- MgGeP2 [P-4m2]: DFT (r2SCAN) calculated band-gap energy 0.6 eV [experimental value: MgGeP2 (sphalerite, F-43m): band gap 2.0 eV]
- tetragonal AgZn<sub>2</sub>GaTe<sub>4</sub> (silver zinc gallium telluride) [I-42m]: DFT (r2SCAN) r2SCAN-calculated ε<sub>inf</sub> 8.80
- hexagonal La<sub>2</sub>Ni<sub>2</sub>I (lanthanum nickel iodide) [P-6m2]: DFT (r2SCAN) E<sub>f</sub> -0.8 eV/atom
- hexagonal Tl<sub>3</sub>PO<sub>4</sub> [P6<sub>3</sub>]: G0W0 with spin-orbit coupling calculated band-gap energy 4.2 eV
- cubic intermetallic Li<sub>2</sub>MgPt [F-43m]: DFT (r2SCAN) average interband ε<sub>2</sub> from 800 to 2500 nm 31.0, average 700–1350 nm optical absorption per particle volume for a small spherical nanoparticle in water 3.4 μm² per μm³, average 400–700 nm optical absorption per particle volume for a small spherical nanoparticle in water 25.5 μm² per μm³
- rhombohedral InGaO<sub>3</sub> (indium gallium oxide) [R3c]: DFT (r2SCAN) electron effective mass 0.22 m0
- 2H-TaS<sub>2</sub>: r2SCAN+rVV10 net magnetic moment μ 0.0 μB per atom
- monoclinic Cs<sub>2</sub>GeTeSe<sub>2</sub> [C2/m]: r2SCAN+rVV10 dn_avg/dP 93.78 10⁻³ per GPa, largest stress-optical coefficient 180 per TPa, largest longitudinal-mode acousto-optic figure of merit 629.66 10⁻¹⁵ s³/kg, highest value of the Brillouin figure n⁷p²/(ρv) 1350.6 10⁻⁹ m² s/kg
- Ni3CdInS2 [R-3m]: DFT (r2SCAN) density ρ 6.89 g/cc, ΔE vs. competing phases 18 meV/atom
- AlPO4 [Cmcm]: DFT (r2SCAN) volume 10 Å^3/atom [experimental value: AlPO4 (P3121): volume 12.89 Å³/atom (diffraction)]
- GaH2(NH2) [Amm2]: HSE06+D3 calculated smallest direct gap 4.46 eV, density ρ 2.46 g/cc, ΔE vs. competing phases 27 meV/atom [experimental value: GaH2(NH2) (monoclinic): density 2.361 g/cm³ (106 K, X-ray density)]
- hexagonal Re<sub>2</sub>O<sub>5</sub> (rhenium oxide) [P6/mmm]: DFT (r2SCAN) calculated band-gap energy 0.0 eV
- tetragonal intermetallic Ti<sub>2</sub>VAu [P4<sub>2</sub>/mmc]: DFT-LDA density ρ 9.64 g/cc, density of states at the Fermi energy 0.74 per eV per atom
- orthorhombic NaLiBr<sub>2</sub> (sodium lithium bromide) [Pmn2<sub>1</sub>]: DFT (r2SCAN) density ρ 2.80 g/cc, ΔE vs. competing phases 44 meV/atom, cohesive energy per atom 3.06 eV/atom
- Cs2BaHgSb2 [Pmc21]: hybrid DFT (HSE06) calculated smallest direct gap 0.51 eV
- tetragonal Cu<sub>2</sub>FeGaTe<sub>4</sub> (copper iron gallium telluride) [I-4]: r2SCAN+rVV10 net magnetic moment μ 0.0 μB per atom
- tetragonal intermetallic SrCdBi<sub>2</sub> [I4/mmm]: r2SCAN+rVV10 solar absorptance of a flat surface 49 %, Q<sub>LSP</sub> (−ε′/ε″) at 555 nm 0.00, power reflection coefficient at 555 nm 44 %, T<sub>vis</sub> (daylight, 10 nm thick film) 25 %, difference in %R between polarizations (λ = 555 nm) 12 points, intermediate-to-maximum principal plasma frequency ratio 1
- monoclinic K<sub>2</sub>BrCl<sub>5</sub> [C2/m]: DD-r2SCANH with spin-orbit coupling calculated band-gap energy 4.7 eV
- IrSbSe [Pmn21]: hybrid DFT (HSE06) calculated smallest direct gap 1.53 eV
- AcCuO3 [Pm-3m]: DFT (PBEsol) net magnetic moment μ 0.0 μB per atom
- cubic CsTlF<sub>3</sub> (cesium thallium fluoride) [Fm-3m]: r2SCAN+rVV10 volume 21 Å^3/atom
- Mg3As2 [Pbcn]: DFT (r2SCAN) volume 22 Å^3/atom [experimental value: Mg3As2 (Pn-3m): volume 22.70 Å³/atom (diffraction)]
- Ag₃AsBr₆ [R3̄]: DFT (r2SCAN) (remark: without LO-TO splitting) maximum zone-center phonon frequency (no LO-TO splitting) 160 1/cm
- hexagonal LiSm<sub>3</sub>SiS<sub>7</sub> [P6<sub>3</sub>]: r2SCAN+rVV10 ε<sub>s</sub> 15